* B3 CaSe: r2SCAN+rVV10 volume 35 Å³ per atom
* chalcopyrite InAgS₂, gap: HSE06, wavelength: 589, thickness: 500: r2SCAN with independent particles and HSE06's gap spread of the onset of absorption between polarisations 0.18 eV, absorption coefficient at 589 nm 5.75 per μm, limiting solar efficiency of a film 500 nm thick 29.0 %, electronic permittivity by independent particles 6.09
* AlMgSc₃ (Cmcm): DFT-PBEsol mean surface energy of the equilibrium shape 1.351 J/m², share of the equilibrium shape on its main form of face 31 %, flatness of the equilibrium shape 1.01, elongation of the equilibrium shape 1.03, sphericity of the equilibrium shape 0.95, formation energy of a 5 nm particle 0.014 eV per atom
* Ba₃N (P6₃/mcm): r2SCAN+rVV10 formation energy -0.5 eV per atom
* Fe₁₃Ge₃(100) (Pm-3m): RPBE (remark: on the Fe side of (100), next to Fe) barrier to splitting gaseous N2 in RPBE 1.02 eV, barrier to splitting adsorbed N2 in RPBE 1.26 eV, transition-state energy for splitting N2 in RPBE 1.02 eV, energy of N2's fragments side by side in RPBE 0.23 eV
* V₁₂NbCa₃O₃₂ (C2/m): r2SCAN+U formation energy -2.6 eV per atom
* CuF (Fm-3m): DFT-r2SCAN volume 11 Å³ per atom
* CdCuAgSiTe₄ (I-4): r2SCAN+rVV10 volume 29 Å³ per atom
* InS(211) (I4/mmm): DFT-r2SCAN surface energy 0.3 J/m²
* Co₂Ge(001) (Pnma): DFT-r2SCAN surface energy 1.5 J/m²
* Au₂Pd₃Ba (P6/mmm): DFT-r2SCAN (remark: −2.03 eV and −1.37 eV on other faces) adsorption energy of S by r2SCAN -1.65 eV
* InSc₂Se (P6₃/mmc): r2SCAN+rVV10 elongation of the equilibrium shape 1.73, flatness of the equilibrium shape 1, share of the equilibrium shape on its main form of face 53 %, mean surface energy of the equilibrium shape 1.04 J/m², formation energy of a 5 nm particle -0.957 eV per atom, sphericity of the equilibrium shape 0.90
* TiAs2 (Pnnm), (100) surface: RPBE adsorption energy of O by RPBE -1.056 eV
* Zr3CAs (Cmcm), (011) surface: DFT-r2SCAN work function 3.5 eV
* Sm2CuMnO6 (P21/c), (010) surface: the study of adsorption in HSE06 (starting from r2SCAN's structures) adsorption energy of OH by HSE06 0.68 eV
* AsO2 (Pnma): DFT-HSE06 computed band gap 5.5 eV
* In₂Mg₂Te₅ (P-3m1): r2SCAN+rVV10 density 5.24 g/cm³, energy above competing phases 20 meV/atom, cohesive energy 3.06 eV/atom
* BiScTe3 (P2/m): rev-vdW-DF2 computed band gap 0.3 eV
* Y4Ni3Zn (Pm): DFT-r2SCAN formation energy -0.4 eV per atom
* Ni₅Co₂Li (P4/mmm): DFT-r2SCAN net magnetic moment 0.9 μB per atom
* Cu₂Ag₂O₃ (I4₁/amd), neutral oxygen-site vacancy (V(O)), in the oxygen-rich limit: DFT-r2SCAN formation energy 1.9 eV
* CuBe31O32 (Fmm2): DFT-r2SCAN density 3.06 g/cm³, energy above competing phases 44 meV/atom, cohesive energy 6.19 eV/atom
* Ag₂Se (Pnma): DFT-r2SCAN volume 20 Å³ per atom [measured: Ag2Se (P212121): volume 19.86 Å³/atom (290 K, diffraction)]
* RhHfSi (Pnma): DFT-r2SCAN density 10.97 g/cm³, energy above competing phases -60 meV/atom, cohesive energy 6.61 eV/atom, states at Fermi level 0.64 per eV per atom